Formula; Symmetry; Theory; Cell volume per atom [Å³/atom]; measured
3C-silicon carbide; F-43m; PBEsol; 10.4; volume 10.35 Å³/atom (diffraction)
SnSi2Ge3; I-4m2; PBEsol; 23.6; -
GeSiO4; P21; r2SCAN; 15.4; -
SnSi3; Fmm2; r2SCAN; 24.7; -
cadmium oxide; Fm-3m; SevenNet-0 (machine-learned potential); 13.7; volume 12.94 Å³/atom (diffraction)
rocksalt gallium arsenide; -; LDA; 18.7; GaAs (F-43m): volume 22.59 Å³/atom (diffraction)
Zn2SeTe; P-4m2; SevenNet-l3i5 (machine-learned potential); 26.5; -
B1 magnesium selenide; -; r2SCAN; 20.5; -
Ni5Pd3Ag2Cu2In4; Cm; r2SCAN; 14.6; -
wurtzite gallium nitride; -; PBE+D3(BJ); 11.9; volume 11.52 Å³/atom (diffraction)
Sc3Ga5BAl3N12; P31m; r2SCAN+D3(BJ)-ATM; 11.3; -
Ga3As2Sb; P3m1; SevenNet-0 (machine-learned potential); 25.7; -